Calculated properties

[SCAN+rVV10] TiN (Pm-3m): calculated bandgap energy = 0.0 eV [expt.: TiN (phase not stated): band gap 0 eV (metallic, no gap)]
[r2SCAN0] Au2CdSiSe3Te (Cm), at 0.5 GPa: calculated bandgap energy = 1.5 eV
[r2SCAN] delafossite PtCoO2, +2.25% shear strain between [1-100] and [0001]: calculated bandgap energy = 0.0 eV [expt.: unstrained PtCoO2 (delafossite 3R, R-3m): band gap 0 eV (metallic, no gap)]
[HSE06+D3] Ge2H6O2S (Cmcm): calculated bandgap energy = 4.2 eV
[DD-r2SCANH+SOC] RbAu2PSe4 (I222), +2.25% biaxial strain in the (001) plane: calculated bandgap energy = 2.7 eV
[LDA] Ca2CrO3I (P4/nmm) (remark: doubtful: the gap is so narrow that the bands may be crossed or inverted): calculated bandgap energy = 0.1 eV
[r2SCAN] Y2SeO6 (I-42m), -3% biaxial strain in the (110) plane, other dimensions held: calculated bandgap energy = 4.4 eV
[HSEsol] Pt4S (P-421c): calculated bandgap energy = 0.0 eV
[HSE06+D3] Hf4SnS3Se7 (P3m1), -0.8% uniaxial strain along [1-100]: calculated bandgap energy = 0.9 eV
[PBEsol] PbHg2S3 (Cc): calculated bandgap energy = 1.0 eV
[HSE06] double perovskite Ba2NiMoO6: calculated bandgap energy = 3.5 eV
[HSEsol] TiNbPb2As2 (P4mm): calculated bandgap energy = 0.0 eV
[GLLB-SC] MgBeZn4S6 (Cm): calculated bandgap energy = 4.4 eV
[DD-PBE0] C6H8N2O2 (P21/c), at 3 GPa: calculated bandgap energy = 4.0 eV
[HSE06] SrCd5Bi4 (P-3m1), +1% uniaxial strain along [11-20]: calculated bandgap energy = 0.0 eV
[HSE06] Ga2AlN3 (C2221): calculated bandgap energy = 3.8 eV [expt.: Ga2AlN3 (alloy, P63mc): band gap 4.09 eV (film, photoluminescence peak)]
[HSE06] KBiSn2O6 (R3), on the lattice of KBiTi2O6: calculated bandgap energy = 4.1 eV
[PBEsol] Mg6RhPt5 (Cmmm), -1.5% uniaxial strain along [010]: calculated bandgap energy = 0.0 eV
[HSE06] infinite-layer GdNiO2, at 12 GPa: calculated bandgap energy = 0.0 eV
[HISS] Sc3Ni2Cu (P-3m1), -1.6% biaxial strain in the (0001) plane: calculated bandgap energy = 0.0 eV
[optPBE-vdW] C20H14N2O8 (P-1), at 8 GPa: calculated bandgap energy = 1.4 eV
[WC] L12 NbRu3 (Pm-3m), +2.4% uniaxial strain along [110]: calculated bandgap energy = 0.0 eV [expt.: unstrained NbRu3 (phase not stated): band gap 0 eV (a metal, no gap)]
[HSE06] SnAs2Se2Te2 (I-4m2), on the lattice of SnSb2Se2Te2: calculated bandgap energy = 0.0 eV
[PBEsol+DMFT] CuSe (C2/m): calculated bandgap energy = 0.0 eV
[rSCAN] Sc2Sn3N4 (P-3m1): calculated bandgap energy = 0.0 eV
[HSEsol] CuAl8 (I4/mmm), +1% biaxial strain in the (001) plane: calculated bandgap energy = 0.0 eV
[HSE06] tin(II) chloride (SnCl2) (Pnma), on the lattice of SnBr2: calculated bandgap energy = 3.7 eV [expt.: unstrained SnCl2 (Pnma): band gap 3.9 eV (300 K, diffuse reflectance)]
[HSE06+D3] C7H4BrNO (P21): calculated bandgap energy = 3.6 eV
[revM06] GaAl5P5N (P3m1): calculated bandgap energy = 2.8 eV
[rev-vdW-DF2] Ta4MoIr3 (I4/mmm), on the lattice of Zr4MoIr3: calculated bandgap energy = 0.0 eV
[LDA] GaBN2 (C2/m): calculated bandgap energy = 2.4 eV
[SCAN] SrScFe4Ge4 (C2/m): calculated bandgap energy = 0.0 eV